When Be4GeS6 [I-42d] is calculated with DFT-HSE06, the calculated least direct gap is 3.31 eV, the calculated band gap with spin-orbit coupling is 3.28 eV, the density is 2.81 g/cm³ and the energy above competing phases is 42 meV/atom.

When TlInS2 [C2/c] is calculated with DFT-HSE06, the volume is 29.4 Å³ per atom. Experimentally, TlInS2 (P63/mmc) has a volume of 23.63 Å³/atom (diffraction).

When SnNb6O16 [C2/c] is calculated with DFT-r2SCAN, the density is 5.41 g/cm³, the energy above competing phases is 0 meV/atom and the cohesive energy is 6.57 eV/atom.

When Mg2PtO4 [P1] is calculated with DFT-r2SCAN, the volume is 11.1 Å³ per atom.

We ran r²SCAN+rVV10 on the (01-18) face of Th4Ge3Bi [R-3m] and found that its work function is 3.69 eV.

We ran r²SCAN+rVV10 on InGa2AlAs4 [Pmn21] and found that its bulk modulus is 71 GPa.

We ran DFT-HSE06 on Ca9Bi2Te6 [P21/c] and found that its calculated band gap is 1.62 eV.

When FeOF (iron(III) oxyfluoride) [Cmmm] is calculated with r²SCAN+U, the calculated least direct gap is 1.00 eV.

We ran r²SCAN+rVV10 on AcCu [P63/mmc] and found that its volume is 29.9 Å³ per atom.

When K3LiSi4 [P213] is calculated with derived from HSE06, and from the study of doping limits (r²SCAN+rVV10, against HSE06's band edges), the span between the two doping limits is 0.70 eV.

We ran DFT-r2SCAN on AgTa3Se6 [Cmc21] and found that its shear modulus is 22 GPa and its Young's modulus is 57 GPa.

We ran DFT-r2SCAN on CaZrO3 (calcium zirconium trioxide) [R3c] and found that its bulk modulus is 156 GPa. Measurements on CaZrO3 (GdFeO3-type perovskite, Pnma) find a bulk modulus of 154 GPa (isothermal, from high-pressure compression).